When ordered Hg0.25Cd0.75S0.75Te0.25 (space group P3m1, #156) is calculated with r²SCAN, the calculated Eg is 0.00 eV. We ran MACE-MPA-0 (machine-learned potential) on TiTa2O6 (space group Cm, #8) and found that its V/N is 11.7 Å3/atom. We ran r²SCAN on Ni4PtPd2Fe (space group P2/m, #10) and found that its electronic density of states near the Fermi level (within about 0.4 eV) is 0.854 states/eV per atom, its spin polarization near EF is -63.34 %, its maximum local spin moment is 3.404 μB and its relative energy vs. Pmmm ordering is 1.481 meV/atom. When Ru2YBP (space group Cmcm, #63) is calculated with HISS, the electronic density of states near the Fermi level (within about 0.2 eV) is 0.320 states/eV per atom. We ran PET-OMat-S (machine-learned potential) on Pt4AgNi2 (space group Imm2, #44) and found that its compression modulus is 186 GPa. When copper metavanadate (CuV2O6) (space group P-1, #2) is calculated with rMS-RPBEl, the calculated Eg is 1.32 eV. When CdPI (space group Cmcm, #63) is calculated with rVV10, the electronic density of states near the Fermi level (within about 0.2 eV) is 0.176 states/eV per atom, the G_Hill is 8.35 GPa, the VRH Young's modulus is 22.62 GPa and the Voigt-Reuss-Hill Poisson ratio ν_VRH is 0.354. We ran r²SCAN on Al6NbTi (space group Cmmm, #65) and found that its heat of formation is -0.46 eV atom⁻¹. When Cd6Ni (space group R-3) is calculated with SevenNet-l3i5 (machine-learned potential), the V/N is 20.2 Å3/atom. When Pd4Ni2Ge3 (space group Amm2, #38) (-1% biaxial strain in the (001) plane) is calculated with PBEsol, the V/N is 13.7 Å3/atom. When aluminum (Al) (space group Pm-3n, #223) is calculated with PBEsol, the V/N is 16.6 Å3/atom. As measured, Al (Fm-3m) has a volume of 16.41 Å³/atom (diffraction). We ran CHGNet 0.3.0 (machine-learned potential) on Rh (space group Fm-3m) (+2% uniaxial strain along [110]) and found that its strain energy is 2.582 meV/atom and its σ (uniaxial, tension positive) is 2.687 GPa.